First-principles data

optB86b-vdW predicts that orthorhombic tellurium(VI) oxide (Pnnm) has a mean atomic volume of 12 Å3/atom. In experiments on TeO3 (R-3c), the volume is 11.27 Å³/atom (diffraction).
MS-PBEl gives trigonal MgYAu₂Cd₂ (P3̄m1) (biaxially strained by +0.5% in the (0001) plane) a mean atomic volume of 21 Å3/atom.
optB88-vdW gives tetragonal ordered Rb₀.₅K₀.₅AuC₂ (P4̄m2) a mean atomic volume of 26 Å3/atom.
HSE06 hybrid DFT predicts that BaSrAgBi (F-43m) has a mean atomic volume of 35 Å3/atom.
r2SCAN meta-GGA predicts that trigonal K₂PbSnSb₂ (P3m1) has a mean atomic volume of 38 Å3/atom.
N12 predicts that tetragonal Cd₂Zr₂Zn (I4/mmm) has a mean atomic volume of 20 Å3/atom.
EAM (force field) predicts that rhombohedral FeNi₂Ag (R3̄m) has a mean atomic volume of 13 Å3/atom.
GGA-PBEsol gives rhombohedral LaLuPS (R3m) a mean atomic volume of 22 Å3/atom.
PET-OMat-S (machine-learned potential) predicts that monoclinic HfTiCN (P2/m) has a mean atomic volume of 11 Å3/atom.
SevenNet-0 (machine-learned potential) predicts that tetragonal ordered Sr₁.₅Ca₀.₅Cu (P4/mmm) has a mean atomic volume of 33 Å3/atom.
HSE06 hybrid DFT predicts that monoclinic BaAg₂SiTe₃Se (Cm) has a mean atomic volume of 31 Å3/atom.
SevenNet-0 (machine-learned potential) gives orthorhombic ZrTi₂Pd₃Zn₆ (Imm2) a mean atomic volume of 16 Å3/atom.
r2SCAN meta-GGA predicts that tetragonal RhPt (P4/mmm) has a mean atomic volume of 14 Å3/atom.
PET-OMat-S (machine-learned potential) gives tetragonal Zr₃In₂Al (P4/mmm) a mean atomic volume of 21 Å3/atom.
r2SCAN meta-GGA gives hexagonal InSn (P6₃/mmc) a mean atomic volume of 29 Å3/atom.
r2SCAN meta-GGA gives Zn4SeS3Cl4 (P1) a mean atomic volume of 23 Å3/atom.